Simulation summary

* TbCoGe (Pnma), (201) surface: r²SCAN WF 3.70 eV
* ScYS$_{2}$ (R$\bar{3}$m): r²SCAN E$_{form}$ -2.17 eV atom⁻¹
* NbBO$_{4}$ (I4$_{1}$/amd): HSE06 calculated band-gap energy 4.30 eV
* calcium disulfate (CaS$_{2}$O$_{7}$) (P2$_{1}$/c): r²SCAN V/N 16.1 Å3/atom
* chalcopyrite ZnSiSb$_{2}$: HSE06+D3 calculated smallest direct gap 1.40 eV, calculated SOC-corrected band gap 1.00 eV, D$_{calc}$ 5.32 g/cc, decomposition energy ΔE$_{d}$ (compound minus competing phases) 59 meV atom⁻¹
* Zn$_{4}$MgTe$_{5}$ (P3m1): r2SCAN+rVV10 hydrogenic donor binding energy 21.1 meV, orbit radius of a donor electron in the hydrogenic model 35.9 angstrom, ε$_{static}$ (point-charge screening) 9.5
* V$_{4}$CaO$_{8}$ (C2/m): r2SCAN+U V/N 12.7 Å3/atom
* orthorhombic perovskite terbium orthoferrite: r2SCAN+U+rVV10 E$_{form}$ -2.91 eV atom⁻¹; vs lab value: formation enthalpy = -1372 kJ/mol, or -2.845 eV/atom (298.15 K, solid-state electrochemical cells and DSC)
* alpha-quartz-type gallium(III) arsenate: r²SCAN high-frequency dielectric constant ε$_{∞}$ (r2SCAN) 2.91
* Sc2CoSn6 (Cmmm): r²SCAN D$_{calc}$ 7.13 g/cc, decomposition energy ΔE$_{d}$ (compound minus competing phases) 28 meV atom⁻¹, cohesive energy 3.88 eV atom⁻¹, DOS(E$_{F}$) 0.43 per eV per atom
* Lu2IrIn (P4/mmm), (102) surface: r²SCAN surface energy γ 1.11 J/m²
* ZnMg$_{2}$O$_{3}$ (Cmc2$_{1}$), atoms: as cut: G₀W₀@r2SCAN calculated electronic energy gap E$_{g}$ in the G0W0 approximation 5.35 eV
* In$_{2}$Hg$_{5}$S$_{8}$ (I$\bar{4}$m2): r²SCAN incompressibility 43 GPa
* RuNbB (Pmma), (0 0 1) face: r²SCAN WF 4.82 eV
* Pb$_{4}$TlSe$_{5}$ (I4/mmm), (1 1 0) face: r2SCAN+rVV10 surface energy γ 0.36 J/m²
* PtTi$_{3}$C (Imma): r²SCAN incompressibility 194 GPa
* TiHf$_{7}$O$_{16}$ (P$\bar{1}$), (1 1 1) face: r²SCAN electron affinity (semilocal DFT) 3.83 eV, ionization energy (IE) calculated with a semilocal XC functional 7.22 eV
* FeB-type hafnium monoboride (Pnma): r²SCAN hydrogen adsorption energy calculated with the r²SCAN functional -1.20 eV, chlorine adsorption energy calculated with the r²SCAN functional -3.02 eV, hydrogen adsorption energy minus chlorine adsorption energy with the r2SCAN meta-GGA functional 1.82 eV
* GaPrBa$_{2}$S$_{5}$ (Ima2): the study of doping limits (r2SCAN, against HSE06's band edges) Fermi-level limit for hole doping, measured upward from the top of the valence band 0.86 eV, CBM energy minus n-type Fermi-level pinning energy 1.03 eV
* CCPSe (CuCrP$_{2}$Se$_{6}$) (C2): r2SCAN+rVV10 sliding barrier ΔE$_{slide}$ 1.21 meV Å⁻², sliding energy barrier (higher value if there are two interlayer gaps) 1.21 meV Å⁻²
* MnCdI$_{4}$ (C2/m): r2SCAN+U+rVV10 E$_{form}$ -0.78 eV atom⁻¹
* SnZr$_{15}$O$_{32}$ (Im$\bar{3}$m), nonmagnetic calculation: r²SCAN E$_{form}$ -3.56 eV atom⁻¹
* Na$_{2}$Cu(C$_{3}$H$_{2}$O$_{3}$N$_{3}$)$_{4}$·6H$_{2}$O (P$\bar{1}$): r2SCAN+rVV10 D$_{calc}$ 2.06 g/cc, decomposition energy ΔE$_{d}$ (compound minus competing phases) 18 meV atom⁻¹, cohesive energy 4.78 eV atom⁻¹
* perovskite NbCaO$_{3}$: r²SCAN equilibrium crystal shape (ECS) elongation 1.06, Wulff shape flatness 1.03, fraction of the Wulff shape covered by the predominant {hkl} family 24 %, area-averaged γ of the equilibrium crystal shape (ECS) 1.354 J/m², formation energy ΔE$_{f}$ for a 5 nm crystallite -2.931 eV atom⁻¹, equilibrium morphology sphericity 0.96
* HgMgSi$_{2}$P$_{4}$ (I$\bar{4}$), (1 1 0) face: band alignment in G0W0 (on r2SCAN's bands) (remark: from the mean of two faces 0.4 eV apart) IP (G0W0) 6.31 eV, G0W0 electron affinity of the most stable surface 4.00 eV
* ReW$_{12}$Sc$_{7}$O$_{48}$ (P1): r²SCAN rigidity modulus 25 GPa, Young's modulus E 61 GPa
* Ti$_{2}$CSe (P6$_{3}$/mmc), (10$\bar{1}$0) face: r²SCAN (remark: on (10−10), next to C and Ti) kinetic barrier to dissociative adsorption of H$_{2}$ gas with the r2SCAN meta-GGA 0.274 eV, H$_{2}$ dissociation barrier relative to the adsorbed molecule at the r2SCAN level 0.53 eV, r2SCAN transition-state energy for H$_{2}$ dissociation 0.27 eV, r2SCAN energy of H$_{2}$ fragments coadsorbed on neighboring sites 0.10 eV
* Pt$_{15}$Mg (Im$\bar{3}$m), nonmagnetic calculation: r²SCAN V/N 15.3 Å3/atom
* ZnTl$_{2}$Te$_{2}$ (Ibam): r2SCAN+rVV10 E$_{form}$ -0.37 eV atom⁻¹
* Au$_{2}$PbF$_{8}$ (I422): r²SCAN equilibrium crystal shape (ECS) elongation 1.17, Wulff shape flatness 1, area-averaged γ of the equilibrium crystal shape (ECS) 0.233 J/m², formation energy ΔE$_{f}$ for a 5 nm crystallite -1.588 eV atom⁻¹, equilibrium morphology sphericity 0.92
* ZnAg$_{2}$GeTe$_{3}$S (Cm), (1 3 0) face, against: water: band alignment (HSE06, as a correction to r2SCAN+rVV10) height of the HSE06 conduction band edge above the water reduction level at pH 7 -0.35 eV, HSE06 driving force for water oxidation at pH 7 -0.28 eV, HSE06 minimum band-edge margin for overall water splitting at neutral pH -0.35 eV
* Dy3Ni3Ga8 (Immm), (011) surface, no spin: r²SCAN surface energy γ 1.39 J/m²